Computed values

According to r²SCAN, Rb2HfO2F2 (I4/mmm) has a V/N of 17.4 Å3/atom.
At the r²SCAN level, NbSbO4 (Cc, No. 9) shows a V/N of 13.7 Å3/atom. In experiments on NbSbO4 (Pna21), the volume is 13.47 Å³/atom (diffraction).
According to r²SCAN+rVV10, Cs2Ca6Au2PbSb3 (P4mm, No. 99) has a V/N of 32.8 Å3/atom.
According to r²SCAN+rVV10, InHf2GeTe2 (P-3m1, No. 164) has a V/N of 25.5 Å3/atom.